Compound, Symmetry, Case, Theory, Result, experiment
alpha-MoB₂, -, -, SevenNet-0 (machine-learned potential), cell volume per atom 8.9 Å³ per atom, volume = 8.27 Å³/atom (diffraction)
Ti₃Nb₂C₂N₃, No. 44, -1.5% biaxial strain in the (001) plane, r2SCAN, a-axis lattice constant 3.025 angstrom; b lattice parameter 4.276 angstrom; lattice parameter c 15.60 angstrom; theoretical density 6.512 g/cm3; average nearest-neighbor distance 2.133 angstrom; minimum distance from C to its nearest neighbors 2.112 angstrom, -